beryllium zinc oxide BeZnO2 in #122 by HSE06@PBE → computed band gap 4.65 eV
Ge4Si in #119, neutral germanium vacancy (site 2 of 5), calculated in a cell of 50 atoms by DFT-r2SCAN → mean outward shift of the defect site's first shell of neighbours -0.283 Å, largest shift of a host atom 0.394 Å
β-Ti3Au in #223 by optB86b-vdW → density of states within about 0.4 eV of the Fermi level 1.145 states/eV per atom
chalcopyrite Ga2PAs by SevenNet-l3i5 (machine-learned potential) → bulk modulus 67 GPa
Li2BrCl in #123 by DFT-PBEsol → hole mass (harmonic mean over directions) 1.157 m_e
strontium zinc antimonide SrZn2Sb2 in #164, (11-20) surface, d_slab = 4.6 Å by DFT-PBEsol (remark: doubtful: it includes the strain energy of another functional's geometry) → surface energy 0.53 J/m²
indium nitride InN in #216, (110) surface, d_slab = 7.0 Å by DFT-PBEsol → ionization potential 5.36 eV
VPtNi in Imm2, (010) surface, 9.1 Å film by SevenNet-0 (machine-learned potential) → surface energy 2.14 J/m²
manganese mercury sulfide Mn2HgS3 in #44, (100) surface, d_slab = 4.1 Å by PET-OMat-S (machine-learned potential) → surface energy 0.32 J/m²
NbS2Cl2 in #12, 2D sheet, 2-layer slab by optB88-vdW → ionization potential 5.60 eV
magnesium chromium oxide MgCrO4 in #63 by HSEsol → computed band gap 3.66 eV
tungsten niobium vanadium oxide W2NbVO8 in #35 by AM05 → computed band gap 0.00 eV
barium zinc molybdenum oxide Ba2ZnMoO6 in #225, (110) surface, d_slab = 8.7 Å by WC (remark: doubtful: it includes the strain energy of another functional's geometry) → surface energy 0.98 J/m²
ThCr2Si2-type BaRh2As2 in I4/mmm, (101) surface, 11.5 Å film by DFT-PBEsol → surface energy 0.97 J/m²
intermetallic TaV in #65, (100) surface, d_slab = 6.4 Å by DFT-PBEsol → density of states within about 0.2 eV of the Fermi level 1.609 states/eV per atom
magnesium copper oxide MgCuO2 in #141, (001) surface, d_slab = 4.5 Å by DFT (LDA) → work function 5.07 eV
PbS in I4/mmm, P substituting for S, under -0.5% of biaxial strain in the (001) plane, 1 in 16 by MACE-MPA-0 (machine-learned potential) → substitution energy 1.64 eV
CdZnCl4 in C2/m, sheet, 2 layers by HSE06@PBE → computed band gap 5.22 eV
Y2GeSiO7 in #8, neutral germanium-on-silicon antisite defect, calculated in a cell of 55 atoms by PBE0 → computed widest gap near the Fermi level 6.952 eV, computed gap between filled and empty levels 6.952 eV
intermetallic LaPtIn in #189, lead at the indium position, Pb doping level: 16.7% by DFT-r2SCAN → density of states within about 0.4 eV of the Fermi level 0.605 states/eV per atom
L12 FeNi3 in #221 by DFT-PBEsol → net moment 1.19 μB per atom [experimental value: saturation moment per atom = 1.183 μB (magnetic induction)]
niobium vanadium oxide NbVO5 in #8 by DFT-PBEsol → lattice constant a 12.25 Å, lattice constant b 3.699 Å, lattice constant c 4.009 Å, density 4.093 g/cm³, mean distance to the nearest neighbour 1.758 Å, β of the conventional cell 90.82 °
Al6P3As2Sb in #5 by SevenNet-0 (machine-learned potential) → energy of formation -0.50 eV per atom
Ti2SiGe in #187, (010) surface, d_slab = 7.0 Å by revPBE → computed band gap 0.00 eV